{"formula": "Sc₅Pb₃", "sg": "No. 193", "xc": "PBE", "cell volume per atom [Å3/atom]": 24.6, "observed": "volume 23.90 Å³/atom (diffraction)"}
{"formula": "cubic SiP₂O₇", "sg": "No. 205", "xc": "r2SCAN", "lattice constant a [Å]": 7.660, "observed": "a = 7.48 Å (K6_1 type)"}